According to MACE-MPA-0 (machine-learned potential), TiRhAl₂ [I4/mmm] (at 4.5 GPa) (remark: doubtful) has a lowest optical phonon at the zone centre (negative if imaginary) of 128.8 cm⁻¹.
According to GFN1-xTB (tight binding), Ge3Si3C2 [Pmm2] (at 4.5 GPa) (remark: without LO-TO splitting) has a highest zone-center phonon frequency of 549 cm⁻¹.
According to r2SCAN, TiNbNi₂Zn₂ [P-3m1] (+2% uniaxial strain along [1-100], other dimensions held) has a density of states within about 0.2 eV of the Fermi level of 0.438 states/eV per atom, an energy relative to the unstrained cell of 4.665 meV/atom and a uniaxial stress, positive in tension of 5.465 GPa.
According to r2SCAN-L, hcp Al [P6₃/mmc] (+3.6% shear strain between [1-100] and [0001]) (remark: doubtful) has an energy relative to the unstrained cell of 2.483 meV/atom.
At the HSE06 level, ScPtAs [F-43m] shows a formation energy of -1.35 eV per atom.
At the HSEsol level, CoMn [Pm-3m] shows a net magnetic moment of 2.67 μB per atom.
According to PBEsol, RhNiAg₄ [Pmmm] has a density of states within about 0.2 eV of the Fermi level of 0.796 states/eV per atom, a spin polarisation near the Fermi level of -18.56 %, a shear modulus (Hill average) of 46.92 GPa, a Young's modulus (Hill average) of 127.7 GPa, a largest spin moment on one atom of 0.471 μB and a Poisson's ratio (Hill average) of 0.360.
At the r2SCAN level, AuLiF6 [R-3] (on the lattice of AuAgF6) (remark: doubtful: two programs disagree under PBEsol) shows a mean distance to the nearest neighbour of 1.950 Å and a mean distance from the Li site to its 6 nearest neighbours of 2.197 Å.
According to r2SCAN+D3(BJ), Hf₄SnS₆Se₄ [P3m1] has a mean electron effective mass of 0.54 electron masses.
According to LDA, Y₂NiIn [P4/mmm] has a volume of 21.3 Å³ per atom.
According to HSE06, antiperovskite Sr3SnO [Pm-3m] has a calculated smallest direct gap of 0.218 eV.
According to r2SCAN, Pt2NiAl3 [R3m] (+0.5% biaxial strain in the (11-20) plane) (remark: without LO-TO splitting) has a highest zone-center phonon frequency of 322 cm⁻¹.
According to G0W0+BSE, AgNCO [Cmcm] has a binding energy of the lowest direct exciton of 0.638 eV and a refractive index at 589 nm with excitons of 2.187.
According to LDA, TiN has a volume of 9.1 Å³ per atom. Experiment gives it a volume of 9.49 Å³/atom (diffraction).
According to SOGGA11, Gd₆TeO₁₂ [R-3] has a net magnetic moment of 2.21 μB per atom.
At the HSE06 level, YAuNi [Imma] (on the lattice of YPtNi) shows a calculated band gap of 0.00 eV.
At the HSE06 level, CaAg₂Se₂ [P-3m1] (on the lattice of CaAg2Te2) shows a calculated band gap of 1.26 eV.
According to PBEsol+SOC, MgZrAuZn [F-43m] has a bulk modulus of 113 GPa.
According to SevenNet-l3i5 (machine-learned potential), KAgAlF₆ [C2] (remark: doubtful) has a volume of 16.7 Å³ per atom.
At the r2SCAN level, ScGa₃N₃As [P3m1] shows a formation energy of -0.65 eV per atom.
According to rVV10, Sn₂CrMoS₈ [P3m1] (remark: not the ground state) has a density of states within about 0.4 eV of the Fermi level of 0.270 states/eV per atom, a spin polarisation near the Fermi level of 32.23 % and a largest spin moment on one atom of 2.285 μB.
According to r2SCAN, HfZrTi₂Si₄ [Pm] has a resistivity at 300 K of 22.3 μΩ cm.
According to PBEsol, Ga2AlAs3 [C2221] has a volume of 22.7 Å³ per atom.
At the PET-OMat-S (machine-learned potential) level, Ca₂MnNi₂ [C2/m] shows a bulk modulus of 55 GPa.
At the r2SCAN level, Sr₄AsSbBr₂ [P2/m] (remark: without LO-TO splitting) shows a highest zone-center phonon frequency of 159 cm⁻¹.
At the PBEsol level, CaPtCN [P4/nmm] (remark: without LO-TO splitting) shows a highest zone-center phonon frequency of 1439 cm⁻¹.
According to WC, Y2VAsO8 [I-4m2] (remark: doubtful: it includes the strain energy of another functional's geometry) has an energy of mixing from YVO4 and YAsO4 in the I41/amd structure of -0.643 meV/atom.
At the PET-OMat-S (machine-learned potential) level, Fe₂Co [Fd-3m] shows a lowest optical phonon at the zone centre (negative if imaginary) of 107.4 cm⁻¹.
At the LDA level, HfS₂ [R-3m] (at 1 GPa) shows a volume of 20.8 Å³ per atom.
At the LAK level, ordered Mg₀.₆Zn₀.₂Cd₀.₂ [Imm2] (at 1.5 GPa) shows a calculated band gap of 0.00 eV.
According to HSE06, FeF₄ [Cmmm] (-0.75% uniaxial strain along [100]) (remark: not the ground state) has a net magnetic moment of 0.00 μB per atom.
At the TASK level, ordered Hg₀.₁₂₅Zn₀.₈₇₅Se [P3m1] shows a mean electron effective mass of 0.19 electron masses.